Simulation summary

PdS (P63/mmc) ((0001) biaxial strain, ε = -2%) was studied in PBEsol, where its volume per atom equals 15.5 A^3/atom. In experiments on unstrained PdS (P42/m), the volume is 17.08 Å³/atom (diffraction).
Within HSE06, ZnPd2RuSc4 (R-3m) is found to have a volume per atom of 17.7 A^3/atom.
Within HSE06, Hf4Zn2In5 (P2/m) is found to have a volume per atom of 20.6 A^3/atom.
RuTa8 (I4/mmm) ((100) biaxial strain, ε = +3%) was studied in PET-OMAD-S (machine-learned potential), where its volume per atom equals 17.6 A^3/atom.
Cd2Ge3 (C2/m) was studied in PET-OMat-S (machine-learned potential), where its volume per atom equals 21.8 A^3/atom.
Within PBEsol, Fe13Ga3 (Amm2) is found to have a volume per atom of 11.4 A^3/atom.
Within PBEsol, GdSn3 (P4/mmm) (-1.5% uniaxial strain along [110]) is found to have a volume per atom of 25.0 A^3/atom. In the lab, unstrained GdSn3 (Pm-3m) shows a volume of 25.46 Å³/atom (diffraction).
InLiCs2Cl6 (Fm-3m) was studied in optPBE-vdW, where its volume per atom equals 28.2 A^3/atom. In experiments on InLiCs2Cl6 (R-3m), the volume is 28.02 Å³/atom (diffraction).
UNaO4 (R-3m) ((0001) biaxial strain, ε = +3.6%) was studied in HSE12s, where its volume per atom equals 13.6 A^3/atom. In the lab, unstrained UNaO4 (R-3m) shows a volume of 13.28 Å³/atom (diffraction).
Within PET-OMAD-S (machine-learned potential), MgZrPt4Ga2 (Amm2) (+3% biaxial strain in the (001) plane) is found to have a volume per atom of 16.5 A^3/atom.
ZrSrO3 (Cmcm) was studied in r²SCAN, where its volume per atom equals 14.0 A^3/atom. In the lab, ZrSrO3 (Pnma) shows a volume of 13.79 Å³/atom (diffraction).
Cd4ZnS3Te2 (Cm) was studied in Stillinger-Weber (force field), where its volume per atom equals 27.2 A^3/atom.
V3Cr4 (R-3) (at 7.5 GPa) was studied in PBEsol, where its volume per atom equals 11.4 A^3/atom.
ReNiSn (P-43m) (at 20 GPa) was studied in r²SCAN, where its volume per atom equals 15.3 A^3/atom.
Within PET-MAD-S 1.6 (machine-learned potential), GaBi2S4Cl (C2/m) (at p = 1.5 GPa) is found to have a volume per atom of 22.3 A^3/atom.
Within r2SCAN+D3(BJ), OsF6 (P-31m) is found to have a volume per atom of 13.3 A^3/atom. As measured, OsF6 (Pnma) has a volume of 14.16 Å³/atom (diffraction).
ZrK3NaSe2S2 (Cmm2) was studied in r2SCAN+SOC, where its volume per atom equals 52.6 A^3/atom.
Within PBEsol, CuAgO2 (P21/c) is found to have a volume per atom of 11.4 A^3/atom. In the lab, it shows a volume of 11.88 Å³/atom (diffraction).
Within PBEsol, GaAlN2 (P-3m1) is found to have a volume per atom of 8.8 A^3/atom.
Within PET-OMAD-S (machine-learned potential), SnBe2GePAs3 (P1) (at p = 0.5 GPa) is found to have a volume per atom of 20.0 A^3/atom.
Hf9Ni11 (I4/m) was studied in PBEsol, where its volume per atom equals 15.1 A^3/atom.
InScMgSiO6 (R3) was studied in BEEF-vdW, where its volume per atom equals 10.6 A^3/atom.
Within PET-OMat-S (machine-learned potential), Pr2Zr2O5S2 (I4/mmm) (-1.5% biaxial strain in the (001) plane) is found to have a volume per atom of 17.6 A^3/atom.
Within PBEsol, Ti3TaC2Ge2 (Pmm2) is found to have a volume per atom of 13.9 A^3/atom.